First-principles data

crystal & case & theory & result & experiment \\
\hline
βII-lithium iron silicate & - & PBE+U & volume 10.7 Å3/atom & volume = 10.44 Å³/atom (diffraction) \\
h-TiAl$_2$ & (001) biaxial strain, ε = +1.5% & PBEsol & longest Ti–X distance (X = first-shell neighbor) 3.043 Å; strain along the (001) plane normal -1.051 % & - \\